T′-La2CuO4 (I4/mmm), -0.75% biaxial strain in the (100) plane by LDA -> theoretical E$_{g}$ 0.0 eV
Zn$_{2}$PCl$_{2}$ (C2/m) by DD-RSH-CAM+SOC -> theoretical E$_{g}$ 3.7 eV
InCrHf$_{2}$ (P4/mmm), uniaxially strained by +0.8% along [100] by PBEsol+DMFT -> theoretical E$_{g}$ 0.0 eV
ZrTaSnS6 (P3m1), at 1 GPa by r2SCAN+D3(BJ) -> theoretical E$_{g}$ 0.0 eV
Cu$_{2}$MgSr (R3m) by HSEsol -> theoretical E$_{g}$ 0.0 eV
CdPb$_{3}$S$_{2}$Se$_{2}$ (R$\bar{3}$m) by LDA -> theoretical E$_{g}$ 0.5 eV
ZrY$_{2}$LaO (P4/mmm) by PBEsol -> theoretical E$_{g}$ 0.0 eV
Ru$_{2}$LaSi$_{2}$N (I4/mmm), uniaxially strained by +1.5% along [110] by r2SCAN+SOC -> theoretical E$_{g}$ 0.0 eV
magnesium cyanamide (R$\bar{3}$m), (11$\bar{2}$0)-plane biaxial strain: -0.5% by HSE12s -> theoretical E$_{g}$ 5.2 eV
copper thiophosphate (Pmn2$_{1}$), (010)-plane biaxial strain: -1.5% by HSE06 -> theoretical E$_{g}$ 2.3 eV
Au$_{5}$Pt (C2/m) by PBEsol -> theoretical E$_{g}$ 0.0 eV
AlSbO$_{3}$ (R3m) by HSE06 -> theoretical E$_{g}$ 4.2 eV
AlInSTe (Pm), (001)-plane biaxial strain: +1% by LDA -> theoretical E$_{g}$ 0.8 eV
Sc4InGeC2 (P-6m2) by HSE06 -> theoretical E$_{g}$ 0.0 eV
Ti2WC2 (R3m) by rVV10 -> theoretical E$_{g}$ 0.0 eV
B$_{5}$N$_{2}$P$_{2}$As (I$\bar{4}$m2), uniaxial [001] strain of -3%, laterally clamped by r2SCAN50 -> theoretical E$_{g}$ 3.3 eV
Pt2InGa (P4/mmm) by HSE06 -> theoretical E$_{g}$ 0.0 eV
Zn$_{2}$Co$_{2}$Ge (P$\bar{3}$m1) by TPSS -> theoretical E$_{g}$ 0.0 eV
Fe3Al (Fm-3m), +2% biaxial strain in the (001) plane by HSE06 -> theoretical E$_{g}$ 0.0 eV; vs measured: unstrained Fe3Al (Fm-3m): band gap = 0 eV (metallic, no gap)
Cu (Fm-3m), -1% uniaxial strain along [110] by r2SCAN -> theoretical E$_{g}$ 0.0 eV; vs measured: unstrained Cu (Fm-3m): band gap = 0 eV (a metal, no gap)
Sb$_{2}$SnSe$_{5}$ (P1), (001) plane strained biaxially by -2.4%, remaining dimensions unchanged by evGW@r2SCAN -> theoretical E$_{g}$ 2.4 eV
CsGeSbI₆ (No. 149), lattice parameters set to TlGeSbI₆ values by TASK -> theoretical E$_{g}$ 2.9 eV
ordered InP$_{0.5}$Sb$_{0.5}$ (Pmc2$_{1}$) by LDA -> theoretical E$_{g}$ 0.0 eV
GaCoMg (I4mm), lattice fixed to that of MgRuGa by PBEsol -> theoretical E$_{g}$ 0.0 eV
tungsten (Pm$\bar{3}$n), (001)-plane biaxial strain: +1.5% by HSE06 -> theoretical E$_{g}$ 0.0 eV; vs measured: unstrained W (β, Pm-3n): band gap = 0 eV (a metal, no gap)
Ir$_{2}$Ti$_{2}$Eu (I4/mmm), lattice fixed to that of CaTi$_{2}$Ir$_{2}$ by HSE12s -> theoretical E$_{g}$ 0.0 eV
Ga$_{4}$NP$_{2}$As (I$\bar{4}$2m) by LDA -> theoretical E$_{g}$ 0.7 eV
TiLi$_{2}$N$_{2}$ (P$\bar{3}$m1) by HSE06 -> theoretical E$_{g}$ 1.9 eV
ZrMoS2SeTe (P1) by HSE03 -> theoretical E$_{g}$ 0.0 eV
BeCu2I4 (I-42m) by r2SCANh -> theoretical E$_{g}$ 3.6 eV
cadmium indate (P$\bar{4}$2m) by PBEsol -> theoretical E$_{g}$ 0.7 eV
AgInCl3Br (P1) by HISS+SOC -> theoretical E$_{g}$ 4.4 eV